Computed values

AgAcTeO6 (P312, trigonal) was studied in r2SCAN meta-GGA, where its reflectance (589 nm) equals 25.17 %, its refractive index at a wavelength of 589 nm equals 1.805, its Im(ñ) at 589 nm equals 1.334, its refractive index at a wavelength of 193 nm equals 1.807 and its Im(ñ) at 193 nm equals 0.385. Within r2SCAN meta-GGA, Cr (chromium metal) (Im-3m, cubic) is found to have a reflectance (589 nm) of 62.19 %, a refractive index at a wavelength of 589 nm of 5.026 and a refractive index at a wavelength of 193 nm of 0.515. When it is measured, the refractive index is 3.19 (at 633 nm). YAsTe (Pnma) (+1.5% shear strain between [001] and [100]) was studied in r2SCAN meta-GGA (remark: doubtful: the cells may differ in a second way, such as a distortion that only some of them made, so their differences needn't come from the stated change), where its reflectance (589 nm) equals 40.24 %, its refractive index at a wavelength of 589 nm equals 3.562, its Im(ñ) at 589 nm equals 1.741, its refractive index at a wavelength of 193 nm equals 1.418 and its Im(ñ) at 193 nm equals 2.208. Within GAM, Pt3AgCd2 (P4/mmm) is found to have a reflectance (589 nm) of 59.33 %, a refractive index at a wavelength of 589 nm of 2.239, an Im(ñ) at 589 nm of 3.396, a refractive index at a wavelength of 193 nm of 1.227 and an Im(ñ) at 193 nm of 1.520. Within DFT (PBEsol), BiIn2LaSe4 (P2/m, monoclinic) (biaxial ε_∥ = +2.4%, (010) plane) is found to have a reflectance (589 nm) of 48.23 %, a refractive index at a wavelength of 193 nm of 0.842 and an Im(ñ) at 193 nm of 1.790. Within r2SCAN meta-GGA, SnCu2Pd2 (C2/m, monoclinic) (biaxial ε_∥ = +3%, (001) plane) is found to have a reflectance (589 nm) of 55.66 %, a refractive index at a wavelength of 589 nm of 1.702, an Im(ñ) at 589 nm of 2.837, a refractive index at a wavelength of 193 nm of 1.502 and an Im(ñ) at 193 nm of 1.795. Au3RhTiHf (P4mm, tetragonal) was studied in v2-sregTM, where its reflectance (589 nm) equals 50.29 %, its refractive index at a wavelength of 589 nm equals 4.140, its Im(ñ) at 589 nm equals 2.625, its refractive index at a wavelength of 193 nm equals 1.439 and its Im(ñ) at 193 nm equals 2.366. Ti2PSb (P63/mmc) (+2% uniaxial strain along [11-20]) was studied in r2SCAN meta-GGA, where its reflectance (589 nm) equals 42.97 %, its refractive index at a wavelength of 589 nm equals 3.286, its Im(ñ) at 589 nm equals 2.163, its refractive index at a wavelength of 193 nm equals 1.772 and its Im(ñ) at 193 nm equals 2.330. Within r2SCAN meta-GGA, NiPt2 (P-3m1, trigonal) is found to have a reflectance (589 nm) of 67.72 %, a refractive index at a wavelength of 589 nm of 2.465, a refractive index at a wavelength of 193 nm of 1.422 and an Im(ñ) at 193 nm of 1.419. Ga4PBi3 (P-43m, cubic) was studied in TASK, where its reflectance (589 nm) equals 36.44 %, its refractive index at a wavelength of 589 nm equals 3.259, its Im(ñ) at 589 nm equals 1.540, its refractive index at a wavelength of 193 nm equals 1.175 and its Im(ñ) at 193 nm equals 2.290. rhombohedral lanthanum aluminum oxide (R-3c, rhombohedral) ([0001]–[11-20] shear strain: +3%) was studied in HSE06+BSE, where its reflectance (589 nm) equals 13.42 % and its refractive index at a wavelength of 589 nm equals 2.156. Experiment gives unstrained LaAlO3 (R-3c) a refractive index of 2 (at 1240 nm, spectroscopic ellipsometry). GaZnAg6 (P-6m2, hexagonal) (at 3 GPa) was studied in DFT (PBEsol), where its reflectance (589 nm) equals 81.93 %, its refractive index at a wavelength of 589 nm equals 0.923, its Im(ñ) at 589 nm equals 4.090, its refractive index at a wavelength of 193 nm equals 1.031 and its Im(ñ) at 193 nm equals 1.525. graphite (carbon) (P63/mmc, hexagonal) (under uniaxial strain of +1.5% in the [1-100] direction, other dimensions fixed) was studied in MS2, where its reflectance (589 nm) equals 27.38 %, its refractive index at a wavelength of 589 nm equals 2.505, its Im(ñ) at 589 nm equals 1.230, its refractive index at a wavelength of 193 nm equals 0.808 and its Im(ñ) at 193 nm equals 0.557. Measurements on unstrained C (graphite, P63/mmc) find a refractive index of 2.5 (at 589 nm). Within r2SCAN meta-GGA, Rh3Mn2Li (P4/mmm, tetragonal) is found to have a reflectance (589 nm) of 59.67 %, a refractive index at a wavelength of 589 nm of 2.387, an Im(ñ) at 589 nm of 3.493, a refractive index at a wavelength of 193 nm of 0.868 and an Im(ñ) at 193 nm of 2.030. In4IrSc5 (P4/mmm, tetragonal) (biaxially strained by +1% in the (001) plane, cell otherwise fixed) was studied in SCAN+rVV10, where its reflectance (589 nm) equals 52.14 %, its refractive index at a wavelength of 589 nm equals 3.351, its Im(ñ) at 589 nm equals 3.013, its refractive index at a wavelength of 193 nm equals 0.821 and its Im(ñ) at 193 nm equals 2.256. Cr2Zn2CoNi (Amm2) was studied in DFT (PBEsol), where its reflectance (589 nm) equals 65.10 %, its refractive index at a wavelength of 589 nm equals 3.720, its Im(ñ) at 589 nm equals 4.512, its refractive index at a wavelength of 193 nm equals 1.442 and its Im(ñ) at 193 nm equals 2.106.